Computed values

We ran DFT-r2SCAN on a Si atom occupying an As lattice site in Na$_2$KAsO$_4$ (I-42m) (1 of 4 replaced) and found that its net spin moment of the cell is 1 μB and its largest spin moment on one atom is 0.197 μB.
When the neutral Si vacancy (next to 4 Si and 4 Zr) in zirconium silicide (ZrSi$_2$) (Cmcm) (30-atom supercell) is calculated with DFT-r2SCAN, the mean outward shift of the defect site's first shell of neighbours is 0.013 Å and the largest shift of a host atom is 0.057 Å.
When a Ge atom occupying a Sn lattice site in chalcopyrite SnBeAs$_2$ (1 of 8 replaced) is calculated with DFT-r2SCAN, the lattice constant a is 5.593 Å, the lattice constant c is 11.22 Å, the mean distance from the doped site to its 4 nearest neighbours is 2.477 Å and the change in volume per atom is -1.353 %.
When a nanosheet of MoSSe (P-3m1) (2L) is calculated with HSE06@PBE, the theoretical band gap is 1.44 eV. In the lab, MoSSe (P3m1) shows an optical gap of 1.78 eV (film, 1 layer, 0 K, photoluminescence of the neutral exciton).
We ran DFT-PBEsol on the neutral Si vacancy in lanthanum ruthenium silicide (LaRu$_2$Si$_2$) (I4/mmm) (25-atom host supercell, chemical potentials taken from the elemental phases) and found that its formation energy is 4.80 eV.
When a nanosheet of hafnium zirconium tantalum sulfide (HfZrTaS$_6$) (Cm) (1 monolayer) is calculated with DFT-PBEsol, the work function is 5.27 eV.
When a neutral Pt interstitial in PtTe (R-3m) (28-atom cell, Te-rich) is calculated with DFT-PBE, the formation energy is 1.10 eV.
When the (11-20) surface of InBAs$_2$ (R3m) (7.6 Å slab) is calculated with DFT-PBEsol, the ionization energy is 4.80 eV.
When the (110) surface of zircon-type ScAsO4 (I41/amd) (4.8 Å film) is calculated with MACE-MPA-0 (machine-learned potential), the surface energy is 0.70 J/m2.
When SrAlGa$_3$ intermetallic (I-4m2) is calculated with rev-vdW-DF2 (remark: doubtful: it includes the strain energy of another functional's geometry), the formation energy is -0.41 eV/atom.
When the (0 0 1) surface of β-NaBH$_4$ (P4$_2$/nmc) (5.8 Å slab) is calculated with DFT-r2SCAN, the ionization energy is 7.12 eV.
We ran SevenNet-l3i5 (machine-learned potential) on the (0 1 0) surface of zirconium titanium nitride (ZrTiN) (Cmmm) (11.5 Å slab) and found that its surface energy is 1.46 J/m2.
We ran PET-MAD-S 1.6 (machine-learned potential) on the (1 0 0) surface of magnesium zinc telluride (Mg$_2$Zn$_3$Te$_5$) (Imm2) (4.4 Å slab) and found that its surface energy is 0.30 J/m2.
When Cs4Si2AsP3 (Cm) is calculated with MACE-MPA-0 (machine-learned potential), the volume is 33.6 Å³/atom.
When the neutral Hg vacancy (site 1 of 3) in Hg$_3$Cd$_3$Se$_2$Te$_4$ (P3m1) (36-atom host supercell, chemical potentials taken from the elemental phases) is calculated with PW91 (remark: doubtful: it includes the strain energy of another functional's geometry), the formation energy is 1.93 eV.
We ran DFT-PBEsol on Hf3TiO8 (Immm) and found that its formation energy is -3.49 eV/atom.